According to PET-OMat-S (machine-learned potential), HfZr₂Pt₄Ge₄ (Immm) has a lowest optical phonon frequency at Γ (imaginary shown as negative) of 25.92 cm⁻¹.

At the PBEsol+U+SOC level, Sc₂CoCrO₆ (R-3) shows a net spin moment of 0.3 μB per atom.

According to DFT-r2SCAN, Ga2B2N3As (Imm2) (remark: doubtful: it includes the strain energy of another functional's geometry) has a formation energy of -0.1 eV atom⁻¹.

At the DFT-PBEsol level, Ta₂O₅ (ditantalum pentoxide) (C2/m) (shear strain of +3% between the [001] and [010] directions) shows a median optical transition energy of 7.034 eV, a strain energy of 1.042 meV/atom and a shear stress component of 0.618 GPa.

At the DFT-PBEsol level, Ag3P11 (Cm) shows a hole effective mass (harmonic mean over directions) of 0.321 mₑ.

According to DFT-r2SCAN, LaAg₄Al₃ (R-3m) (at the lattice parameters of LaPd₄Al₃) has an average nearest-neighbor distance of 2.632 Å and an average distance from the Ag site to its first coordination shell of 2.782 Å.

According to DFT-PBEsol, Ta2Ru (C2/m) (-1.2% uniaxial strain along [100]) has a computed band-gap energy of 0.0 eV.

In experiments on Li3TaO4 (C2/c) at ambient pressure, the volume is 9.43 Å³/atom (293 K, diffraction). According to DFT-r2SCAN, β-trilithium tantalate (C2/c) (under 5 GPa) has a volume per atom of 9 Å3/atom.

According to DFT-r2SCAN, Fe6ZnGe (P4/mmm) has a formation energy of 0.0 eV atom⁻¹.

Measurements on AgSbS16F6 (C2/c) at ambient pressure find a volume of 21.92 Å³/atom (diffraction). According to r²SCAN+D3(BJ), AgSbS₁₆F₆ (C2/c) (under 1 GPa) has a volume per atom of 20 Å3/atom.

According to PET-OMat-S (machine-learned potential), PdAuAgSn₂ (P3m1) has an elastic tensor component C44 of 8.03 GPa, a Voigt-Reuss-Hill Poisson ratio ν_VRH of 0.447, a polycrystalline longitudinal sound velocity of 3.010 km/s, an isotropic aggregate V_S of 0.935 km/s and a Θ_D (elastic) of 114.5 K.

At the DFT-r2SCAN level, Nb5Ag (Cmmm) shows a volume per atom of 18 Å3/atom.

According to DFT-PBEsol, Sc₂TiCu (P4/mmm) (under uniaxial strain of -1% in the [001] direction) has a D(E) averaged from about 0.2 eV below to about 0.2 eV above E_F of 1.113 states/eV per atom, an average band velocity magnitude at E_F of 2.503 10⁵ m/s, a strain energy of 0.247 meV/atom and a tension-positive uniaxial stress of -0.575 GPa.

At the PET-OMat-S+D3(BJ) (machine-learned potential) level, Ag₂SiSeTe₂ (Cmc2₁) ((100)-plane biaxial strain: +1.6%) shows a strain energy of 1.862 meV/atom and a mean biaxial stress (tension positive) of 0.678 GPa.

According to DFT-PBEsol, LaTiP₂ (R-3m) has a D(E) averaged from about 0.2 eV below to about 0.2 eV above E_F of 0.540 states/eV per atom, an average band velocity magnitude at E_F of 4.207 10⁵ m/s, a Voigt–Reuss–Hill shear modulus of 58.36 GPa, an E_Hill of 147.9 GPa, an elastic tensor component C11 of 170.8 GPa and an elastic tensor component C12 of 53.49 GPa.

According to PET-OMat-S (machine-learned potential), AgFeI4 (C2) has a formation energy of -0.4 eV atom⁻¹.

According to DFT-r2SCAN, Lu₄Te₃S₄ (C2/m) (remark: doubtful) has a hole effective mass (harmonic mean over directions) of 0.535 mₑ.

According to DFT-PBEsol, La₄CuPdSn₈ (Cm) has a volume per atom of 26 Å3/atom.

According to DFT-HSE06, La2CdZnAs2O2 (P-4m2) has a volume per atom of 20 Å3/atom.

According to DFT-r2SCAN, NbIrCuAl (P-43m) has a D(E) averaged from about 0.4 eV below to about 0.4 eV above E_F of 0.414 states/eV per atom and a relative energy E_rel (reference: F-43m ordering) of 104.7 meV/atom.

According to DFT (LDA), LuFeSi (Cmcm) has a D(E) averaged from about 0.2 eV below to about 0.2 eV above E_F of 0.892 states/eV per atom, a spin polarization near the Fermi level of -28.93 % and a maximum spin magnetic moment on a single atom of 0.778 μB.

According to DFT-PBEsol, MnIr₈ (I4/mmm) has an isotropic aggregate V_S of 3.297 km/s and a Θ_D (elastic) of 453.8 K.

At the SOGGA11 level, LiICl2 (P63/mmc) (remark: without LO-TO splitting) shows a top zone-centre optical mode of 545 cm⁻¹.

At the DFT-r2SCAN level, Ti₃MoSi₄ (Pmmm) ((001)-plane biaxial strain: -1.5%) shows a lattice constant a of 3.469 Å, a cell length b of 4.286 Å, a lattice constant c of 7.631 Å, a crystallographic density D_x of 5.150 g cm⁻³, an average nearest-neighbor distance of 2.575 Å and a minimum distance from Ti to its nearest neighbors of 2.572 Å.

According to DFT-PBEsol, AgAuGa₂Se₄ (I-4) (under uniaxial strain of +2.25% in the [100] direction) has a volume per atom of 25 Å3/atom.

According to vdW-DF3-opt1, Cs₂KAsF₆ (Fm-3m) has a computed band-gap energy of 4.7 eV.

Measurements on C17H13F3O5S (P-1) find a volume of 10.85 Å³/atom (273 K, diffraction). According to CHGNet 0.3.0+D3(BJ) (machine-learned potential), C₁₇H₁₃F₃O₅S (P-1) has a volume per atom of 10 Å3/atom.

At the DFT-PBEsol level, KRb₂Ag₃BiSb (R3m) shows a formation energy of -0.3 eV atom⁻¹.

At the HSE06+D3 level, HSF (P2₁2₁2₁) shows a volume per atom of 13 Å3/atom.

According to MACE-MPA-0 (machine-learned potential), AgCo₂AlTe₄ (I-42m) (remark: not the ground state; doubtful: the cell is unstable against strain in DFT) has an elastic tensor component C44 of 24.10 GPa and a Voigt-Reuss-Hill Poisson ratio ν_VRH of 0.321.

According to DFT-PBEsol, LaPt2Ge2 (I4/mmm) (on the lattice of UPt2Ge2) has a D(E) averaged from about 0.4 eV below to about 0.4 eV above E_F of 0.670 states/eV per atom.

At the DFT-r2SCAN level, LaCuAl₄Ge₂ (R-3m) shows a formation energy of -0.4 eV atom⁻¹.